Simulation summary

According to r2SCAN+D3, berthierite (FeSb2S4) (Pnma) (remark: D3 may have made this false) has a longitudinal speed of sound of 3.98 km/s, a transverse speed of sound of 2.32 km/s and a Debye temperature of 271 K. Experiment gives FeSb2S4 (Pnma) a Debye temperature of 247 K (orthorhombic berthierite, ceramic, calorimetric, heat capacity below 6 K). At the r2SCAN+rVV10 level, NbFeSb half-Heusler shows a longitudinal speed of sound of 5.92 km/s, a transverse speed of sound of 3.24 km/s and a Debye temperature of 414 K. Measurements on it find a Debye temperature of 375 K (polycrystal, calorimetric, C/T vs T² fit below 11 K). At the revPBE+D3 level, PtHg2 (P4/mmm) shows a longitudinal speed of sound of 3.10 km/s, a transverse speed of sound of 1.46 km/s and a Debye temperature of 171 K. Experiment gives it a Debye temperature of 167 K (tetragonal, 199Hg Mössbauer recoil-free fraction). According to r2SCAN+D3, YTe3 (Cmcm) has a longitudinal speed of sound of 3.46 km/s, a transverse speed of sound of 1.94 km/s and a Debye temperature of 197 K. Experiment gives it a Debye temperature of 184 K (in the charge-density-wave state, from the low-temperature heat capacity, on a single crystal). At the vdW-DF3-opt2 level, BaMn2As2 (I4/mmm, no. 139) shows a longitudinal speed of sound of 4.00 km/s, a transverse speed of sound of 2.32 km/s and a Debye temperature of 275 K. Experimentally, it has a Debye temperature of 246 K (tetragonal ThCr2Si2-type, calorimetric, low-temperature heat capacity). According to optB88-vdW, α-Ca has a longitudinal speed of sound of 4.00 km/s, a transverse speed of sound of 2.04 km/s and a Debye temperature of 195 K. When Ca (Fm-3m) is measured, the longitudinal speed of sound is 4180 m/s (α (Cu type, fcc)), the transverse speed of sound is 2.49 km/s and the Debye temperature is 226 K (calorimetric, fit of Debye model to heat capacity). According to optB86b-vdW, galena (PbS) (Fm-3m, no. 225) has a longitudinal speed of sound of 3.65 km/s, a transverse speed of sound of 2.06 km/s and a Debye temperature of 220 K. Experiment gives PbS (Fm-3m) a longitudinal speed of sound of 4080 m/s (cubic, 298 K), a transverse speed of sound of 1910 m/s, or 1.91 km/s (NaCl type) and a Debye temperature of 227 K (200 K, calorimetric). According to PBE, PbTaSe2 (P-6m2, no. 187) has a longitudinal speed of sound of 3.13 km/s, a transverse speed of sound of 1.58 km/s and a Debye temperature of 166 K. Experimentally, it has a Debye temperature of 161 K (from the low-temperature heat capacity, on a single crystal).